Calculated properties

DFT-r2SCAN run on tetragonal Li₂Ni₅H₃ (space group I4/mmm) finished: ρ = 6.17 g cm⁻³, E_compound − E_competing phases = 127 meV atom⁻¹, crystal binding energy relative to isolated atoms = 3.43 eV atom⁻¹, DOS at EF = 0.76 per eV per atom
DFT-HSE06 run on cubic Mn₃V₂O₈ (space group P4₃32) finished: largest site-resolved magnetic moment = 4.16 Bohr magnetons, saturation magnetization = 0.00 T, energy of the lowest non-ferromagnetic order relative to the ferromagnetic state = -22 meV per magnetic atom [measured: Mn3V2O8 (Cmce): ordered moment 3.9 μB (for Mn, 3.04 K, neutron powder diffraction)]
r2SCAN+rVV10 run on orthorhombic C (space group Immm) finished: magnetic moment per atom = 0.00 μB per atom
DFT-r2SCAN run on triclinic LiCu₄Mg₅(SO₄)₅F₅ (space group P1̄) finished: volume = 11.6 Å3/atom
DFT-r2SCAN run on KHg4Ga5S12 (space group P1) finished: hydrogenic donor binding energy = 21.97 meV, hydrogenic donor radius = 25.4 Å, static permittivity εs in the screened Coulomb potential of a point charge = 12.9
HSEsol run on Mg3Te2Se (space group Cc) finished: calculated minimum direct band gap = 3.13 eV, calculated SOC-corrected band gap = 2.90 eV, ρ = 3.70 g cm⁻³, E_compound − E_competing phases = 20 meV atom⁻¹
r2SCAN+rVV10 run on rhombohedral MgCN₂ (space group R3̄m) finished: ρ = 2.48 g cm⁻³, E_compound − E_competing phases = -324 meV atom⁻¹, crystal binding energy relative to isolated atoms = 5.57 eV atom⁻¹
DFT-HSE06 run on trigonal HgAl₂Se₂ (space group P3̄m1) finished: calculated minimum direct band gap = 1.32 eV, calculated SOC-corrected band gap = 0.67 eV
DFT-HSE06 run on monoclinic PdAlF₅ (space group C2/c) finished: calculated minimum direct band gap = 3.87 eV
DFT-r2SCAN run on orthorhombic ZrFeGe₂ (space group Pbam) finished: ΔHf = -0.48 eV atom⁻¹
DFT-r2SCAN run on PbFCl-type CaHCl (space group P4/nmm) finished: volume = 16.7 Å3/atom [measured: volume 16.96 Å³/atom (diffraction)]
DFT-r2SCAN run on Li2B6C15N3 (space group P-62m) finished: K0 = 128 GPa
r2SCAN+rVV10 run on monoclinic Pd₂Te₃S (space group Cm) finished: magnetic moment per atom = 0.00 μB per atom
DFT-r2SCAN run on orthorhombic Pd₆B (space group Fddd) finished: K0 = 174 GPa
RPA, on RPBE's structures run on orthorhombic Ba₂PdGeSi₂ (space group Pmm2), (111)-oriented surface finished: CO adsorption energy (RPA) = -0.71 eV
r2SCAN+rVV10 run on Mg2SnSiAs4 (space group I-4) finished: K0 = 61 GPa